First-principles data

## LiPdBe₂ (Fm3̄m, no. 225)
anisotropic Eliashberg theory in PBEsol results
anisotropic Eliashberg Tc: 3.7 K

## Li₄Pb₇ (Immm, no. 71)
anisotropic Eliashberg theory in PBEsol results
anisotropic Eliashberg Tc: 1.9 K

## Sr5Ga5Si3H2 (R3m)
anisotropic Eliashberg theory in PBEsol results
anisotropic Eliashberg Tc: 2.8 K

## PaGa₃ (Pm3̄m, no. 221)
anisotropic Eliashberg theory in PBEsol results
anisotropic Eliashberg Tc: 0.2 K

## lanthanum hexaboride (Pm3̄m, no. 221)
anisotropic Eliashberg theory in PBEsol results
anisotropic Eliashberg Tc: 0.0 K
experimental value: superconducting temperature 0.1 K (powder, high-purity)

## Li₄Sr₃Ge₂Sb₂ (Immm, no. 71)
anisotropic Eliashberg theory in PBEsol results
anisotropic Eliashberg Tc: 0.0 K

## Pd2SbI2 (R3m)
anisotropic Eliashberg theory in PBEsol results
anisotropic Eliashberg Tc: 0.2 K

## SrPdH₂ (P4/mmm, no. 123)
anisotropic Eliashberg theory in PBEsol results
anisotropic Eliashberg Tc: 0.6 K

## Heusler LiIrGa₂
anisotropic Eliashberg theory in PBEsol results
anisotropic Eliashberg Tc: 3.9 K
experimental value: superconducting temperature 2.94 K (by heat capacity, on a polycrystal)

## Y₃Ge₅ (P6̄2m, no. 189)
anisotropic Eliashberg theory in PBEsol results
anisotropic Eliashberg Tc: 2.4 K

## In₃Bi₂ (P3̄m1, no. 164)
anisotropic Eliashberg theory in PBEsol results
anisotropic Eliashberg Tc: 1.9 K

## Pd₅GaI₂ (I4/mmm, no. 139)
anisotropic Eliashberg theory in PBEsol results
anisotropic Eliashberg Tc: 0.0 K